paraelectric SbSI, Ge-for-Sb substitution, 1 in 8 by DFT (LDA) (remark: doubtful: the moment doesn't fit the electron count, so bands are partly filled on this k-mesh) → net μ_spin per cell 0.667 μ_B, highest spin moment of any atom 0.179 μ_B
CrC (space group Fm-3m), V substituting for Cr, 1 in 16 by DFT-PBE → ΔE_sub -1.05 eV
B4 MgO, neutral vacancy on the Mg sublattice, 36-atom cell, O-rich by MACE-MPA-0 (machine-learned potential) → E_form 1.60 eV
ordered Na0.5Li0.5NbO3 (space group C2/c, No. 15) by DFT (r2SCAN) → computed VBM–CBM gap 4.23 eV
NbSiAs (space group P4/nmm, No. 129), Al-for-As substitution, 1 in 8 by DFT-PBE (remark: doubtful: it includes the strain energy of another functional's geometry) → ΔE_sub 0.72 eV
CrCl3 (space group C2/m, No. 12), nanosheet, 2 layers by rev-vdW-DF2 (remark: doubtful) → hole effective mass (harmonic mean over directions) 2.543 mₑ
ZrOS (space group P3m1, No. 156), nanosheet, 2 layers by HSE06@PBE (remark: doubtful) → E_vac − E_VBM 3.66 eV
ordered Mg0.25Zn0.75O (11-20) surface (space group P3m1, No. 156), 8.1 Å film by hybrid DFT (HSE06) → computed VBM–CBM gap 3.34 eV [observed: Mg0.25Zn0.75O (alloy, P63mc): band gap = 3.83 eV (film, optical absorption)]
HfZrS4 (space group C2/m), sheet, 2 layers by PBE+D3(BJ) → average nearest-neighbor distance 2.545 Å, thickness excluding van der Waals radii 8.687 Å, average spacing between neighboring layers 5.767 Å
Fe2Co3Ga (space group P4/mmm, No. 123) by PET-OMat-S (machine-learned potential) → incompressibility 174 GPa
ordered Sn0.25Ge0.125Si0.625 (space group Cm, No. 8), neutral vacancy on the Sn sublattice (next to 1 Ge, 2 Si and 1 Sn), 32-atom cell, from the pure elements by AM05 (remark: doubtful: it includes the strain energy of another functional's geometry) → E_form 2.28 eV
CdCl2 (space group R-3m, No. 166), nanosheet, 3 layers by r2SCAN+D3(BJ) → E_vac − E_VBM 8.36 eV